When OsSBr9 (space group R3) is calculated with r²SCAN+rVV10, the density is 4.21 g/cm³ and the cohesive energy is 2.37 eV/atom. When La8Ir3Si3 (space group R3) is calculated with GGA-PBE, the energy of formation is -0.62 eV/atom. We ran HSE on SrEr2O4 (space group Pnma) and found that its volume is 14.2 Å³/atom. We ran r²SCAN on La3Ni2Sn7 (space group Cmmm) and found that its net moment is 0.00 μB/atom. We ran r²SCAN+U on Ba4Co3O9 (space group Cm) and found that its energy of formation is -2.11 eV/atom. We ran r²SCAN+rVV10 on CsNaCd2Te3 (space group P222_1) and found that its density is 5.14 g/cm³, its energy above competing phases is 59 meV/atom and its cohesive energy is 2.54 eV/atom. We ran r²SCAN+U on LiMnCl4 (space group Fdd2) and found that its density is 2.60 g/cm³ and its energy above competing phases is 23 meV/atom. When Li2Ag3Ni2F10 (space group I4/mmm) is calculated with r²SCAN+U, the density is 5.08 g/cm³ and the energy above competing phases is 63 meV/atom. We ran r²SCAN+U on CdFeVO5 (space group C2/c) and found that its net moment is 0.00 μB/atom. We ran r²SCAN on Ba2Mn2Bi2O (space group P63/mmc) and found that its largest atomic moment is 3.69 μB, its magnetisation is 0.00 T and its lead of parallel spins over the best other order is -88 meV per magnetic atom. When CaSiO2(OH)2 (space group Cc) is calculated with r²SCAN+rVV10, the calculated least direct gap is 6.20 eV. We ran the RPA on formation and cohesion (on PBEsol's orbitals) on YAgSn (space group P6_3mc) and found that its cohesive energy by the RPA is 3.97 eV per atom. We ran DD-r²SCANH with spin-orbit coupling on LiLuO2 (space group P3m1) and found that its excess of the least direct gap over the band gap by DD-r2SCANH is 0.00 eV. When EuPd2Ga (space group Cmcm) is calculated with r²SCAN, the energy of formation is -0.74 eV/atom. We ran r²SCAN on Ba2Ga3Si (space group P6/mmm) and found that its energy of formation is -0.58 eV/atom. When CoCl2 (cobalt(II) chloride) (space group I-42d) is calculated with r²SCAN+rVV10, the volume is 23.6 Å³/atom. Experiment gives CoCl2 (R-3m) a volume of 21.09 Å³/atom (diffraction). We ran r²SCAN on RbBF4 (rubidium tetrafluoroborate) (space group Pnma) and found that its volume is 15.1 Å³/atom. Experimentally, it has a volume of 15.61 Å³/atom (diffraction). When Al2Ti2O7 (space group C2/m) is calculated with r²SCAN, the density is 3.57 g/cm³, the energy above competing phases is 70 meV/atom and the cohesive energy is 6.56 eV/atom. When KB2PO6 (space group P2_1) is calculated with r²SCAN, the density is 2.49 g/cm³, the energy above competing phases is 8 meV/atom and the cohesive energy is 5.88 eV/atom. When KGdTe4 (space group P4/nbm) is calculated with r²SCAN, the volume is 34.8 Å³/atom. Experiment gives KGdTe4 (P4/nbm) a volume of 33.85 Å³/atom (diffraction). When Li3BaCuSe3 (space group Pmma) is calculated with r²SCAN+rVV10, the net moment is 0.00 μB/atom. When LuCuSi (space group P63/mmc) is calculated with r²SCAN, the net moment is 0.00 μB/atom. When Co4Sb2O7 (space group P3m1) is calculated with r²SCAN+U, the density is 5.04 g/cm³. When Si3H(NH2)NCl7 (space group P1) is calculated with r²SCAN+D4, the lattice energy is 78.1 kJ/mol. We ran r²SCAN+rVV10 on AgCuV2Se4 (space group I-4) and found that its largest atomic moment is 1.87 μB, its magnetisation is 0.25 T and its lead of parallel spins over the best other order is 36 meV per magnetic atom. When Fe7RhH (space group Cm) is calculated with r²SCAN, the largest atomic moment is 3.00 μB, the magnetisation is 2.31 T, the size of the spin polarisation at Fermi level is 10 % and the lead of parallel spins over the best other order is 151 meV per magnetic atom. When Rb2SnTe5 (space group I4/mcm) is calculated with HSE, the calculated band gap is 1.20 eV. We ran GGA-PBE on B7PO12 (space group P1) and found that its volume is 29.4 Å³/atom. We ran DD-RSH-CAM with spin-orbit coupling on SrMgZnN2 (space group P3m1) and found that its calculated band gap is 2.62 eV. When Mn2Fe3CoB2 (space group Amm2) is calculated with r²SCAN, the largest atomic moment is 2.92 μB, the magnetisation is 2.06 T, the size of the spin polarisation at Fermi level is 0.0 % and the lead of parallel spins over the best other order is 14.9 meV per magnetic atom. When Rb3LiBe2F8 (space group P-3m1) (gap: HSE06) is calculated with the Bethe-Salpeter equation (on r²SCAN's bands, from HSE06's gap), the photon energy of the first bright exciton (counted from HSE06's gap) is 7.53 eV. We ran PBE0 on MnPd2F6 (space group P-31m) and found that its net moment is 0.11 μB/atom.